Zn2SnSiAs4 (space group #82) / MACE-MPA-0 (machine-learned potential) / volume per atom: 24.2 Å^3/atom
Cd2Hg3Zn3Se8 (space group #156), lattice fixed to that of Cd2Hg3Zn3S8 / r²SCAN / average nearest-neighbor distance ⟨dNN⟩: 2.434 Å / mean Se-site bond distance (CN = 4): 2.481 Å
NiS6F2 (space group #12) / r2SCAN+rVV10 / lowest zone-center optical phonon frequency (negative if imaginary): 60.74 cm-1
Ca4Ir2InGaN2 (space group #139) / LDA / ΔEf: -0.73 eV/atom
marcasite-type ruthenium diarsenide / TASK / calculated band gap: 0.63 eV; vs observed: band gap = 0.69 eV (powder, temperature-dependent resistivity)
La4Mg3Ga (space group #166), at 2 GPa / PBEsol / calculated band gap: 0.00 eV
hexagonal InFeO3 (space group P63/mmc), at 9 GPa / HSE06 (remark: not the ground state) / volume per atom: 11.3 Å^3/atom; vs observed: InFeO3 (P63/mmc) at ambient pressure: volume = 11.67 Å³/atom (296 K, diffraction)
A15 Nb3Ir / PET-OMAD-S (machine-learned potential) / Hill shear modulus: 85.28 GPa / E_Hill: 224.8 GPa / stiffness matrix element C11: 358.0 GPa / stiffness matrix element C12: 129.7 GPa / stiffness matrix element C44: 70.07 GPa / ω_max(Γ) of the simulation cell: 275.7 cm-1
SrMg6Al2 (space group #123) / PBEsol / electronic density of states near the Fermi level (within about 0.2 eV): 0.390 states/eV per atom / Hill shear modulus: 21.34 GPa / E_Hill: 54.22 GPa / stiffness matrix element C11: 65.00 GPa / stiffness matrix element C12: 19.45 GPa / stiffness matrix element C13: 34.02 GPa
zinc-blende mercury telluride / r²SCAN / lattice constant a: 6.573 Å / ρ: 7.675 g/cm3 / average nearest-neighbor distance ⟨dNN⟩: 2.846 Å / smallest first-neighbour distance of tellurium: 2.846 Å / distance from tellurium to the furthest atom in its first coordination sphere: 2.846 Å; vs observed: a = 6.46 Å, density = 8.08 g/cm³ (single crystal, 298 K)
CrCuTe4 (space group #10), +3% (100) biaxial strain / PBEsol (remark: without LO-TO splitting) / ω_max(Γ): 238 cm-1
YSc2InN4 (space group #47) / PBEsol (remark: without LO-TO splitting) / ω_max(Γ): 606 cm-1
Hg2Zn3STe4 (space group R3m) / PET-MAD-S 1.6 (machine-learned potential) / stiffness matrix element C44: 17.34 GPa / ν_VRH: 0.326 / longitudinal sound velocity vl (polycrystalline): 3.292 km/s / transverse acoustic velocity vT in polycrystalline form: 1.673 km/s / Debye temperature (elastic): 181.1 K
TiCoPtAl (space group #22) / r²SCAN (remark: doubtful: the average over energy may be far from the value at the Fermi level itself, and can even change the other way) / electronic density of states near the Fermi level (within about 0.4 eV): 0.551 states/eV per atom
Hf3Ti2In (space group #65) / r²SCAN (remark: without LO-TO splitting) / ω_max(Γ): 232 cm-1
Mg2SbN (space group R-3m) / LDA / lowest zone-center optical phonon frequency (negative if imaginary): 49.81 cm-1